Calculated properties

With PBE, we obtain for hexagonal CdZnSi (P-6m2) a mean atomic volume of 19.4 Å3/atom. Measurements on NaI (Fm-3m) find a band gap of 5.9 eV (300 K, Tl-activated scintillator). Calculations on NaI (Fm-3m) with HSE06@PBE yield a theoretical band gap of 4.65 eV. Calculations on cubic In4As3P (P-43m) with PET-MAD-S 1.6 (machine-learned potential) yield a mean atomic volume of 27.7 Å3/atom. Calculations on α-NaS (under biaxial strain of +1% in the (0001) plane) with PBE yield a CBM effective mass of 0.38 mₑ. With PBEsol, we obtain for zinc-blende GeC (F-43m) (+1% biaxial strain in the (001) plane) (remark: without LO-TO splitting) a highest-frequency Γ mode without LO–TO splitting of 651 cm-1. Calculations on In4Te2SeS (P3m1) with HSEsol (remark: doubtful: the step to a band edge, which was taken from another method's bands, may not hold here) yield a theoretical lowest direct bandgap of 0.535 eV. Experimentally, CsCdCl3 (P63/mmc) has an optical gap of 4.75 eV (optical absorption). Calculations on rhombohedral CsCdCl3 (R-3m) with B3LYP yield a theoretical lowest direct bandgap of 4.889 eV. Calculations on ZnSiO3 (C2/m) with PBE+D3(BJ) yield a CBM effective mass of 0.37 mₑ. With PBE, we obtain for trigonal GaB5N5P (P3m1) (under biaxial strain of +2.4% in the (0001) plane) a mean atomic volume of 8.1 Å3/atom. As measured, BN (cubic, F-43m) has a shear modulus of 405 GPa (polycrystal, 298 K). As measured, BN (hexagonal, P63/mmc) has a Young's modulus of 33.8 GPa (ceramic, 298 K, hot-pressed, perpendicular to pressing direction). With r2SCAN+rVV10, we obtain for hexagonal BN (P-6m2) a G_H of 102.7 GPa, a Young's modulus E in the Hill approximation of 250.4 GPa, a C11 of 934.7 GPa, a C12 of 207.7 GPa and a C13 of -1.16 GPa. Calculations on monoclinic Ga3PAs2 (Cc) (ε_biax = +2.25% in the (010) plane, all other strains zero) with r2SCAN yield a CBM effective mass of 0.06 mₑ. With HSE06@PBE, we obtain for tetragonal Sr2ZrSnO6 (I4/m) (under biaxial strain of +1.5% in the (100) plane) a theoretical lowest direct bandgap of 5.838 eV. Calculations on rhombohedral YSc2In2N5 (R3m) with PBEsol yield a mean atomic volume of 12.3 Å3/atom. Calculations on Li2SnN2 (P-3m1) with PBE yield a density ρ of 5.181 g/cm³, a ⟨d_NN⟩ of 2.112 Å, an a-axis lattice constant of 3.290 Å, a c-axis lattice parameter of 5.490 Å and an average Sn-site bond length (6 nearest neighbors) of 2.273 Å. Calculations on cubic Cd4SnSiO8 (F-43m) with MACE-MPA-0 (machine-learned potential) yield a G_H of 35.04 GPa, a Young's modulus E in the Hill approximation of 96.06 GPa, a C11 of 166.5 GPa, a C12 of 102.5 GPa, a C44 of 37.20 GPa and a polycrystalline Poisson's ratio ν (Hill average) of 0.371. Calculations on orthorhombic Zr3WRu2Si3 (Amm2) (under biaxial strain of +3% in the (001) plane) with SCAN yield an electronic DOS in a window of about ±0.2 eV centered on the Fermi energy of 0.400 states/eV per atom. Measurements on unstrained PbFe0.5Nb0.5O3 (alloy, rhombohedral perovskite, R3) find an ordered moment of 2.55 μB (polycrystal, for Fe, 4.2 K, neutron diffraction). Calculations on tetragonal Pb2FeNbO6 (P4/mmm) (under biaxial strain of +1.6% in the (001) plane) with r2SCAN yield an electronic DOS in a window of about ±0.2 eV centered on the Fermi energy of 0.088 states/eV per atom, a near-E_F spin polarization of -55.37 %, a maximum site-projected spin moment of 4.129 μB, a strain energy per atom of 5.785 meV atom⁻¹ and a mean in-plane stress σ_∥ (positive = tensile) of 4.666 GPa. As measured, IrSn2 (Fm-3m) has a volume of 21.22 Å³/atom (diffraction). Calculations on cubic IrSn2 (Fm-3m) with LDA yield a mean atomic volume of 21.0 Å3/atom. With PBE, we obtain for rhombohedral FePt2Ni4 (R-3m) (under biaxial strain of -2.4% in the (0001) plane) an electronic DOS in a window of about ±0.2 eV centered on the Fermi energy of 1.317 states/eV per atom, a near-E_F spin polarization of -71.92 %, a maximum site-projected spin moment of 2.847 μB, a strain energy per atom of 20.71 meV atom⁻¹ and a mean in-plane stress σ_∥ (positive = tensile) of -11.61 GPa. Calculations on monoclinic NbSnBi (Cc) with WC (remark: doubtful: it includes the strain energy of another functional's geometry) yield a formation energy of -0.11 eV/atom. Calculations on rhombohedral MoS2 (ε_biax = +1% in the (0001) plane, all other strains zero) with HSE06@PBE yield a theoretical lowest direct bandgap of 2.146 eV. With PBE+D3(BJ), we obtain for Janus SnSSe (P3m1) (-0.75% biaxial strain in the (0001) plane) a mean atomic volume of 23.8 Å3/atom. With PBE, we obtain for orthorhombic BaCoOSe (Cmcm) an electronic DOS in a window of about ±0.2 eV centered on the Fermi energy of 0.526 states/eV per atom, a near-E_F spin polarization of -76.37 % and a maximum site-projected spin moment of 2.151 μB. Calculations on orthorhombic KInCu2O4 (Amm2) with PBE (remark: doubtful: it includes the strain energy of another functional's geometry) yield a formation energy of -0.78 eV/atom.